We ran r2SCAN on Mn3Ru [P4/mmm] and found that its volume is 13.9 Å³/atom.
We ran PBE on BaRu5P3 [Cmcm] and found that its volume is 16.4 Å³/atom.
We ran r2SCAN on ThOsAl2P [I4mm] and found that its volume is 18.8 Å³/atom.
We ran r2SCAN on ThSiN3 [P2_1/c] and found that its volume is 12.2 Å³/atom.
We ran r2SCAN on TlYS2 [R-3m] and found that its volume is 26.2 Å³/atom.
When KGdGeS4 [P21] is calculated with r2SCAN, the volume is 25.9 Å³/atom.
When ThOI [R-3m] is calculated with r²SCAN+rVV10, the volume is 26.2 Å³/atom.
When Mn3Pt [P63/mmc] is calculated with r2SCAN, the volume is 14.6 Å³/atom. Experiment gives Mn3Pt (Pm-3m) a volume of 14.08 Å³/atom (diffraction).
We ran r2SCAN on La2NiRhO6 [P2_1/c] and found that its volume is 12.2 Å³/atom.
When BiMnO2Cl [Cm] is calculated with r²SCAN+rVV10, the volume is 18.1 Å³/atom.
When Ca2CoNi3 [P63/mmc] is calculated with r2SCAN, the volume is 15.5 Å³/atom.
We ran r2SCAN on ZnGeF6 [R-3] and found that its volume is 11.8 Å³/atom.
We ran r2SCAN on NaBa3AgTe3 [Pm-3m] and found that its volume is 41.4 Å³/atom.
When LiAuI4 [P2_1/c] is calculated with HSE06+D3, the volume is 31.2 Å³/atom. Experiment gives it a volume of 33.09 Å³/atom (diffraction).
We ran r²SCAN+U on Fe2O3 [C2] and found that its volume is 10.5 Å³/atom. When Fe2O3 (R-3c) is measured, the volume is 10.06 Å³/atom (diffraction).
We ran HSE06 on K2PtS2 [Immm] and found that its volume is 24.4 Å³/atom. Experimentally, it has a volume of 23.82 Å³/atom (diffraction).
We ran r²SCAN+D4 on C3N3Cl3 [C2/c] and found that its volume is 17.1 Å³/atom. Experimentally, C3N3Cl3 (Pmmn) has a volume of 21.63 Å³/atom (diffraction).
When Cs2KMnF6 [I4/mmm] is calculated with r²SCAN+U, the volume is 18.5 Å³/atom.
We ran r2SCAN on WBe2C2 [P6_3/mmc] and found that its volume is 8.1 Å³/atom.
We ran r2SCAN on K2Tl4(CO3)3 [Cm] and found that its volume is 19.1 Å³/atom.
We ran PBE on RhZn2 [Cmcm] and found that its volume is 13.9 Å³/atom.
When RbZrS2 [P6_3/mmc] is calculated with r2SCAN, the volume is 23.7 Å³/atom.
We ran PBE on LiB4N4 [P-6m2] and found that its volume is 8.8 Å³/atom.
When CrVMo2O6 [R3] is calculated with r²SCAN+U, the volume is 10.9 Å³/atom.